Calculated properties

With r2SCAN, we obtain for PbS [P63/mmc] a cell volume per atom of 27.0 Å3/atom. Measurements on PbS (Fm-3m) find a volume of 26.15 Å³/atom (diffraction).